TcAg₈Ge₇Si₈P₂₄ (No. 8) was studied in DFT (r2SCAN), where its theoretical density equals 4.21 g/cc, its decomposition energy ΔEd (compound minus competing phases) equals 64 meV per atom, its cohesive energy per atom equals 3.73 eV/atom and its density of states at the Fermi energy equals 0.12 per eV per atom.

Sc₅W₂C₇(100) (No. 65) was studied in r2SCAN+rVV10, where its E_surf equals 2.30 J/m^2.

Within DFT (r2SCAN), NaAlSe2 (I4/mcm) is found to have a B0 of 32 GPa.

Gd₃InN(100) (No. 221) was studied in RPBE (remark: on the Gd2N side of (100), next to Gd), where its RPBE energy of N₂ fragments coadsorbed on neighboring sites equals -2.80 eV.

Within r2SCAN+rVV10, CuInSnS₄ (No. 82) is found to have an E_form of -0.55 eV/atom.

ZrTi₂N (No. 65) was studied in DFT (r2SCAN), where its theoretical density equals 5.49 g/cc, its decomposition energy ΔEd (compound minus competing phases) equals -14 meV per atom and its density of states at the Fermi energy equals 0.37 per eV per atom.

Zr at infinite dilution in TiNbC₂ (No. 166) was studied in DFT (r2SCAN), where its enthalpy of solution of Zr equals -1.68 eV, its Zr solution enthalpy at saturation equals 0.38 eV and its Zr solute misfit volume ΔV equals 5.9 Å3.

Th₂Mg₃Cd(202̄1) (No. 194) was studied in r2SCAN+rVV10, where its E_surf equals 1.18 J/m^2.

Within DFT (r2SCAN), a hydrogen interstitial defect (Hᵢ) in Sr₂Au₃As (No. 44) (remark: in a cell of 12 atoms) is found to have a binding energy Eb of one inserted H atom of -0.19 eV and a volume change on inserting one H atom of 3.7 Å3.

Fe3Al2Si3 (P-1) was studied in r2SCAN+rVV10, where its shear modulus G equals 135 GPa and its elastic modulus (E) equals 326 GPa. Experiment gives it a shear modulus of 102 GPa (polycrystal, 98% dense, ultrasonic sound velocities) and a Young's modulus of 249 GPa (polycrystal, 98% dense, ultrasonic sound velocities).

Gd₃AlO(100) (No. 221) was studied in DFT (r2SCAN) (remark: on the Gd2O side of (100), next to Gd), where its dissociative chemisorption energy of H₂ with fragments on neighbouring sites at the r²SCAN level equals -1.13 eV and its transition-state (TS) energy for H₂ splitting at the r2SCAN level equals -0.01 eV.

Within DFT (r2SCAN), Ag2GeS3 (Cmc21) is found to have a shear modulus G of 14 GPa and an elastic modulus (E) of 40 GPa.

Within DFT (r2SCAN), Ru₄Si₃ (No. 62) is found to have a volume of 12.7 Å^3/atom.

Within r2SCANh, PbMg16Ti7O32 (C2) is found to have a calculated bandgap energy of 4.63 eV.

A neutral sulfur monovacancy (VS) in Cu₂CdSnTe₂S₂ (No. 42) was studied in r2SCAN+rVV10, where its change in net spin moment caused by a single vacancy equals 0.00 Bohr magnetons.

Within the Bethe-Salpeter equation (on r2SCAN's bands, from HSE06's gap), ScSI (Pmmn) (gap: HSE06) is found to have a first bright exciton energy (based on the HSE06 gap) of 2.45 eV.